Calculations on the (100) face of orthorhombic lanthanum scandate (space group Pnma) (8.6 Å film) with GGA-PBE (remark: doubtful: it includes the strain energy of another functional's geometry) yield a surface formation energy of 1.11 J/m^2.
With LDA, we obtain for a Bi substitutional on Te (site 2 of 3) in Pd5NiTe6 (space group P-3m1) (16.7% Bi) an average DOS within approximately ±0.4 eV of the Fermi level of 0.560 states/eV per atom.
With r²SCAN, we obtain for Sn9Pb3O16 (space group C222) a polycrystalline P-wave velocity of 3.484 km s⁻¹, an isotropic aggregate VS of 1.662 km s⁻¹ and a Debye temperature from elastic constants of 213.8 K.
Calculations on a neutral Te-on-Se antisite (6-fold site) in Sb2SeTe2 (space group P1) (30-atom cell, from the pure elements) with r²SCAN+D3(BJ) yield a formation energy of 0.38 eV.
Calculations on In4SbAs3 (space group I-42m) with PET-MAD-S 1.6 (machine-learned potential) (remark: doubtful: the cell and its end members may not have kept one structure) yield a mixing enthalpy with respect to I-4m2 InSb and I-4m2 InAs of 4.355 meV/atom.
With revTPSS, we obtain for the (11-20) face of wurtzite cadmium selenide (4.3 Å film) a calculated minimum direct energy gap of 2.361 eV. Experimentally, bulk CdSe (P63mc) has a band gap of 1.7 eV (300 K).
With GGA-PBEsol, we obtain for KCo2In9 (space group P6/mmm) a lattice constant a of 8.700 Å, a lattice parameter c of 4.183 Å, a density of 7.207 g/cm³, a mean nearest-neighbour (NN) spacing of 2.763 Å and an average distance from Co to its 9 nearest neighbors of 2.705 Å. As measured, it has a = 8.791, c = 4.236 Å (293 K, diffraction).
Calculations on a 2D sheet of HfSSe (space group P3m1) (1 layer) with PBE+D3(BJ) yield a calculated minimum direct energy gap of 1.600 eV.
With r²SCAN, we obtain for Mn2Co3Ni3 (space group P-4m2) an average DOS within approximately ±0.4 eV of the Fermi level of 0.753 states/eV per atom, a spin polarization ratio near the Fermi energy of -47.81 % and a largest atomic spin magnetic moment of 3.583 μ_B.
With r²SCAN, we obtain for TaNbW2S8 (space group Cmm2) a ΔEf of -0.81 eV atom⁻¹.
Calculations on GeSi3C3Sn (space group Pmm2) with LDA yield a calculated bandgap energy of 0.00 eV.
Calculations on the (11-20) face of AuSbTe2 (space group R3m) (6.2 Å film) with PET-MAD-S 1.6 (machine-learned potential) yield a surface formation energy of 0.38 J/m^2.
Calculations on the (11-20) face of Sn2CGe (space group R3m) (7.8 Å film) with GGA-PBEsol (remark: doubtful: the gap is so narrow that the bands may be crossed or inverted) yield a calculated bandgap energy of 0.14 eV.
With LDA, we obtain for ZrTiPb2 (space group Pmma) an average DOS within approximately ±0.4 eV of the Fermi level of 0.682 states/eV per atom.
With GGA-PBE, we obtain for the (10-10) face of ZrN (zirconium mononitride) (space group P6_3/mmc) (5.5 Å film) (remark: doubtful) an average DOS within approximately ±0.2 eV of the Fermi level of 0.401 states/eV per atom.
With LDA, we obtain for an O substitutional on N in delta-tungsten mononitride (1 in 18) an average DOS within approximately ±0.4 eV of the Fermi level of 0.451 states/eV per atom.
With RPBE, we obtain for the (001) surface of alpha-PbF2 (space group Pnma) (7.8 Å film) an electron affinity (EA) of 2.02 eV.
Calculations on the (100) surface of InAlO3 (space group C2/m) (18.9 Å film) with PBE+D3(BJ) (remark: doubtful: it includes the strain energy of another functional's geometry) yield a surface formation energy of 0.67 J/m^2.
Calculations on a neutral Sb-on-Te antisite (next to 3 Sb) in BiSb3Se3Te3 (space group P1) (30-atom cell) with GGA-PBE yield an average outward relaxation of the first-neighbor shell around the defect of -0.117 Å and a displacement d_max of the most displaced host atom of 0.186 Å.
With GGA-PBE, we obtain for the (0001) face of hcp manganese metal (space group P6_3/mmc) (4.0 Å film) (remark: doubtful) a mean nearest-neighbour (NN) spacing of 2.313 Å, a height difference between the highest and lowest nuclei in the film of 1.816 Å and a minimum distance between any two atoms of 2.313 Å.
Calculations on a Bi substitutional on Te in Pt2SSe2Te (space group Pm) (1 in 4) with optB88-vdW yield an energy of substitution of 0.31 eV.
With PBE0@PBE, we obtain for InGaAlP3 (space group Cm) a calculated minimum direct energy gap of 2.916 eV.
Calculations on InGaAsSb (space group R3m) (under +1.5% of biaxial strain in the (0001) plane (on the ordered crystal's own axes)) with LDA yield a lattice constant a of 4.332 Å and a lattice parameter c of 20.96 Å.
With GGA-PBEsol, we obtain for the (11-20) surface of Al4PAs2Sb (space group R3m) (6.1 Å film) a work function Φ of 5.00 eV.
With GGA-PBEsol, we obtain for Nb3W3C5 (space group Cm) an atomic volume of 11.4 Å3/atom.
Calculations on Mg3Al3Cd (space group Cm) with optB86b-vdW yield an average DOS within approximately ±0.4 eV of the Fermi level of 0.372 states/eV per atom.
Calculations on the (100) face of YZnAsO (space group P4/nmm) (4.0 Å film) with HSE06@PBE yield a calculated bandgap energy of 1.73 eV. In the lab, bulk YZnAsO (P4/nmm) shows a band gap of 1.9 eV (optical).
With vdW-DF-C09, we obtain for neutral interstitial N in Pd (palladium) (27-atom cell) (remark: doubtful) an average DOS within approximately ±0.4 eV of the Fermi level of 1.356 states/eV per atom.
Calculations on a Ge substitutional on Al (next to 9 Al and 3 Cu) in Cu4Al3 (space group R-3m) (16.7% Ge) with r²SCAN yield an average DOS within approximately ±0.4 eV of the Fermi level of 0.299 states/eV per atom.
With LDA, we obtain for NaNbSeS (space group P-6m2) (remark: doubtful) a mean electronic dielectric constant ε∞ of 11.67 and a n∞ (orientational average) of 3.417.
With GGA-PBE, we obtain for B3 beryllium selenide a lattice constant a of 5.181 Å, a density of 4.201 g/cm³, a mean nearest-neighbour (NN) spacing of 2.244 Å and an average distance from Se to its 4 nearest neighbors of 2.244 Å. Experimentally, it has a = 5.14 Å (cF8) and a density of 4.315 g/cm³ (sphalerite).
With PET-MAD-S 1.6 (machine-learned potential), we obtain for InBGaAl2P5 (space group R3m) a ΔEf of -0.36 eV atom⁻¹.